How well do first-principles methods describe Sr5Al2F16 (Ccce)?

Volume. Calculations give 14.25 Å³/atom with r2SCAN meta-GGA and 14.04 Å³/atom with r²SCAN+rVV10. Experiment gives 14.28 Å³/atom (diffraction).